{"formula": "MgY2HfO6", "sg": "R-3", "xc": "PET-OMAD-S+D3(BJ) (machine-learned potential)", "remark": "without LO-TO splitting", "highest-frequency Γ mode without LO–TO splitting [1/cm]": 703}
{"formula": "PbK₂GeBr₆", "sg": "R3, no. 146", "case": "pressurized to 1.5 GPa", "xc": "PET-MAD-S 1.6 (machine-learned potential)", "remark": "without LO-TO splitting", "highest-frequency Γ mode without LO–TO splitting [1/cm]": 170}
{"formula": "chalcopyrite silver gallium diselenide", "case": "uniaxial strain ε = +0.8% along [110]", "experiment": "unstrained AgGaSe2 (I-42d): highest zone-centre phonon = 254.8 cm⁻¹ (Raman scattering)", "xc": "r²SCAN", "remark": "without LO-TO splitting", "highest-frequency Γ mode without LO–TO splitting [1/cm]": 241}
{"formula": "SnPb₃S₄", "sg": "R3̄m, no. 166", "case": "pressurized to 4 GPa", "xc": "GGA-PBEsol", "remark": "without LO-TO splitting", "highest-frequency Γ mode without LO–TO splitting [1/cm]": 250}
{"formula": "Al₂Ru₃W", "sg": "P4/mmm, no. 123", "case": "(100) biaxial strain, ε = +2%", "xc": "HSE", "remark": "without LO-TO splitting", "highest-frequency Γ mode without LO–TO splitting [1/cm]": 383}
{"formula": "Rb₄SeTe", "sg": "R3̄m, no. 166", "case": "-3.6% biaxial (112̄0) strain at constant perpendicular cell length", "xc": "GGA-PBEsol", "remark": "without LO-TO splitting", "highest-frequency Γ mode without LO–TO splitting [1/cm]": 119}
{"formula": "Ag₂Ba₂S₂Se", "sg": "C2/m, no. 12", "xc": "N12", "remark": "without LO-TO splitting", "highest-frequency Γ mode without LO–TO splitting [1/cm]": 237}
{"formula": "Ta2V3", "sg": "Fmmm", "case": "at 8 GPa", "xc": "HSE", "remark": "without LO-TO splitting", "highest-frequency Γ mode without LO–TO splitting [1/cm]": 279}
{"formula": "Ca₄SSe₃", "sg": "P4/mmm, no. 123", "xc": "r²SCAN", "remark": "without LO-TO splitting", "highest-frequency Γ mode without LO–TO splitting [1/cm]": 266}
{"formula": "t-elemental selenium", "case": "uniaxial strain ε = +1.5% along [11̄00]", "experiment": "unstrained Se (trigonal, P3121): highest zone-centre phonon = 29.5 meV (A1 mode, Raman)", "xc": "MACE-MPA-0+D3(BJ) (machine-learned potential)", "remark": "without LO-TO splitting", "highest-frequency Γ mode without LO–TO splitting [1/cm]": 207}
{"formula": "BaBi2Se4", "sg": "R-3m", "xc": "r²SCAN+rVV10", "remark": "without LO-TO splitting", "highest-frequency Γ mode without LO–TO splitting [1/cm]": 175}
{"formula": "PtLa₂S", "sg": "R3̄m, no. 166", "xc": "GGA-PBEsol", "remark": "without LO-TO splitting", "highest-frequency Γ mode without LO–TO splitting [1/cm]": 220}
{"formula": "NiFe₄Cr", "sg": "F4̄3m, no. 216", "xc": "PET-OMat-S (machine-learned potential)", "remark": "without LO-TO splitting", "highest-frequency Γ mode without LO–TO splitting [1/cm]": 417}
{"formula": "MgPb₂SSe₂", "sg": "Imm2, no. 44", "xc": "PET-MAD-S 1.6 (machine-learned potential)", "remark": "without LO-TO splitting", "highest-frequency Γ mode without LO–TO splitting [1/cm]": 217}
{"formula": "half-Heusler CoMnTe", "case": "uniaxial strain ε = +3% along [111]", "xc": "PET-OMat-S (machine-learned potential)", "remark": "without LO-TO splitting", "highest-frequency Γ mode without LO–TO splitting [1/cm]": 229}
{"formula": "AlIn₄P₄Sb", "sg": "Imm2, no. 44", "case": "uniaxial strain ∥ [010]: +1.5%, transverse dimensions constant", "xc": "GGA-PBEsol", "remark": "without LO-TO splitting", "highest-frequency Γ mode without LO–TO splitting [1/cm]": 378}